Simulation summary

Q: What does r2SCAN+rVV10 give for Te5Ti4 in C2/m (remark: the magnetic order is undecided)?
A: The largest atomic magnetic moment is 1.09 μ_B, the Js is 0.10 T, the magnitude of the spin polarization at the Fermi level is 52 % and the E(lowest non-FM order) − E(FM) is -9 meV per magnetic atom.

Task: estimate the r2SCAN+rVV10 result for BaWC2 in P1 (remark: the magnetic order is undecided).
Answer: largest atomic magnetic moment 0.11 μ_B, Js 0.00 T and magnitude of the spin polarization at the Fermi level 1 %

Task: estimate the DFT-r2SCAN result for Cu2Mg2O3 in Pmn21.
Answer: largest atomic magnetic moment 0.57 μ_B, Js 0.00 T, magnitude of the spin polarization at the Fermi level 0.00 % and E(lowest non-FM order) − E(FM) -92 meV per magnetic atom

Task: estimate the DFT-r2SCAN result for CY5 in I4/m.
Answer: largest atomic magnetic moment 0.21 μ_B, Js 0.00 T, magnitude of the spin polarization at the Fermi level 0.00 % and E(lowest non-FM order) − E(FM) -22 meV per magnetic atom

Task: estimate the DFT-r2SCAN result for BCr8 in Cmcm.
Answer: largest atomic magnetic moment 2.44 μ_B, Js 0.00 T, magnitude of the spin polarization at the Fermi level 0.00 % and E(lowest non-FM order) − E(FM) -216 meV per magnetic atom

Task: estimate the r2SCAN+U result for Cu2NaO3 in Cmmm.
Answer: largest atomic magnetic moment 0.36 μ_B, Js 0.00 T, magnitude of the spin polarization at the Fermi level 0.00 % and E(lowest non-FM order) − E(FM) -19.6 meV per magnetic atom

Q: What does r2SCAN+U give for La4Mn3NiO12 in P-1?
A: The largest atomic magnetic moment is 3.41 μ_B, the Js is 0.64 T, the magnitude of the spin polarization at the Fermi level is 100 % and the E(lowest non-FM order) − E(FM) is 34 meV per magnetic atom.

Q: What does r2SCAN+rVV10 give for Fe4S3 in P4/nmm?
A: The largest atomic magnetic moment is 2.91 μ_B, the Js is 0.00 T, the magnitude of the spin polarization at the Fermi level is 0.00 % and the E(lowest non-FM order) − E(FM) is -194 meV per magnetic atom.

Task: estimate the DFT-r2SCAN result for BaO2Zr in P3m1.
Answer: largest atomic magnetic moment 0.07 μ_B, Js 0.02 T, magnitude of the spin polarization at the Fermi level 14 % and E(lowest non-FM order) − E(FM) 5 meV per magnetic atom

Q: What does DFT-r2SCAN give for O5PdRuY in Pbam?
A: The largest atomic magnetic moment is 1.11 μ_B, the Js is 0.00 T and the magnitude of the spin polarization at the Fermi level is 0.00 %.

Task: estimate the r2SCAN+rVV10 result for Ti2MnNiSi2 in Pmn21.
Answer: largest atomic magnetic moment 2.62 μ_B, Js 0.00 T, magnitude of the spin polarization at the Fermi level 0.00 % and E(lowest non-FM order) − E(FM) -107 meV per magnetic atom

Q: What does DFT-PBEsol give for MnO3 in P2/c (remark: the magnetic order is undecided)?
A: The largest atomic magnetic moment is 0.20 μ_B, the Js is 0.00 T, the magnitude of the spin polarization at the Fermi level is 0.00 % and the E(lowest non-FM order) − E(FM) is 0.0 meV per magnetic atom.

Q: What does DFT-HSE06 give for Li2MnO4Si in Pc?
A: The largest atomic magnetic moment is 4.06 μ_B, the Js is 0.00 T and the E(lowest non-FM order) − E(FM) is -5 meV per magnetic atom.

Task: estimate the r2SCAN+rVV10 result for Co2Sc2Se5 in P-1.
Answer: largest atomic magnetic moment 2.18 μ_B and Js 0.00 T

In the lab, FeKO2 (Pbca) shows an ordered moment of 3.91 μB (for Fe).
Q: What does r2SCAN+U give for FeKO2 in I-42d?
A: The largest atomic magnetic moment is 3.69 μ_B, the Js is 0.00 T and the E(lowest non-FM order) − E(FM) is -305 meV per magnetic atom.

Task: estimate the DFT-r2SCAN result for Mn3Co3Si2 in Pn-3m.
Answer: largest atomic magnetic moment 3.02 μ_B, Js 1.06 T, magnitude of the spin polarization at the Fermi level 100 % and E(lowest non-FM order) − E(FM) -95 meV per magnetic atom

Task: estimate the r2SCAN+U+rVV10 result for TiW2O7 in P21 (remark: the magnetic order is undecided).
Answer: largest atomic magnetic moment 0.96 μ_B, Js 0.21 T and E(lowest non-FM order) − E(FM) 0.0 meV per magnetic atom

Q: What does r2SCAN+rVV10 give for Ti2Ni3As4 in Pm (remark: the magnetic order is undecided)?
A: The largest atomic magnetic moment is 0.08 μ_B, the Js is 0.01 T, the magnitude of the spin polarization at the Fermi level is 0.00 % and the E(lowest non-FM order) − E(FM) is 0.0 meV per magnetic atom.

Experimentally, FeO4V (P-1) has an ordered moment of 4.51 μB (for Fe, the largest of three sites, along the ellipse's major axis, at 2 K, by neutron diffraction).
Task: estimate the r2SCAN+U result for FeO4V in I41md.
Answer: largest atomic magnetic moment 3.93 μ_B, Js 0.00 T and E(lowest non-FM order) − E(FM) -71 meV per magnetic atom

Task: estimate the r2SCAN+rVV10 result for Sb2Se7V in P-1.
Answer: largest atomic magnetic moment 1.74 μ_B, Js 0.00 T, magnitude of the spin polarization at the Fermi level 0.00 % and E(lowest non-FM order) − E(FM) -93 meV per magnetic atom

Task: estimate the DFT-r2SCAN result for PtGeF6 in Fm-3m.
Answer: largest atomic magnetic moment 1.36 μ_B, Js 0.00 T and E(lowest non-FM order) − E(FM) -47 meV per magnetic atom

Q: What does DFT-r2SCAN give for Mg5O6V in P-3m1?
A: The largest atomic magnetic moment is 2.09 μ_B, the Js is 0.00 T and the E(lowest non-FM order) − E(FM) is -371 meV per magnetic atom.

Task: estimate the r2SCAN+U result for Cu3Mn2O6Sb in C2/m.
Answer: largest atomic magnetic moment 4.26 μ_B, Js 0.00 T and E(lowest non-FM order) − E(FM) -14 meV per magnetic atom

Task: estimate the DFT-r2SCAN result for PrZn3MnN4 in Pm (remark: 4f moments left out; the magnetic order is undecided).
Answer: largest atomic magnetic moment 3.64 μ_B, Js 0.18 T and magnitude of the spin polarization at the Fermi level 6 %

Q: What does DFT-r2SCAN give for Mn6RhSi in Fm-3m?
A: The largest atomic magnetic moment is 3.70 μ_B, the Js is 0.62 T, the magnitude of the spin polarization at the Fermi level is 28 % and the E(lowest non-FM order) − E(FM) is -161 meV per magnetic atom.

Q: What does DFT-r2SCAN give for AuMn2Ni in I4/mmm?
A: The largest atomic magnetic moment is 3.99 μ_B, the Js is 0.00 T, the magnitude of the spin polarization at the Fermi level is 0.00 % and the E(lowest non-FM order) − E(FM) is -51 meV per magnetic atom.

Task: estimate the DFT-r2SCAN result for Ag2O5RuSc in Cm.
Answer: largest atomic magnetic moment 1.27 μ_B, Js 0.00 T, magnitude of the spin polarization at the Fermi level 38 % and E(lowest non-FM order) − E(FM) -163 meV per magnetic atom

Q: What does r2SCAN+U give for AlO3V in P-1?
A: The largest atomic magnetic moment is 1.49 μ_B, the Js is 0.00 T and the E(lowest non-FM order) − E(FM) is -25 meV per magnetic atom.

Q: What does r2SCAN+U give for BaCr2RuO6 in C2/m (remark: the magnetic order is undecided)?
A: The largest atomic magnetic moment is 2.40 μ_B, the Js is 0.33 T and the E(lowest non-FM order) − E(FM) is -40 meV per magnetic atom.

Task: estimate the DFT-r2SCAN result for A15 Nb3Sn in Pm-3n (remark: the magnetic order is undecided).
Answer: largest atomic magnetic moment 0.10 μ_B, Js 0.08 T, magnitude of the spin polarization at the Fermi level 19 % and E(lowest non-FM order) − E(FM) 2 meV per magnetic atom

Task: estimate the r2SCAN+U result for CuFeLu2O5 in P-6m2.
Answer: largest atomic magnetic moment 3.85 μ_B and E(lowest non-FM order) − E(FM) -177.6 meV per magnetic atom

Q: What does r2SCAN+U give for LiLa2MnO6 in R-3?
A: The largest atomic magnetic moment is 2.54 μ_B, the Js is 0.20 T, the magnitude of the spin polarization at the Fermi level is 100 % and the E(lowest non-FM order) − E(FM) is 33 meV per magnetic atom.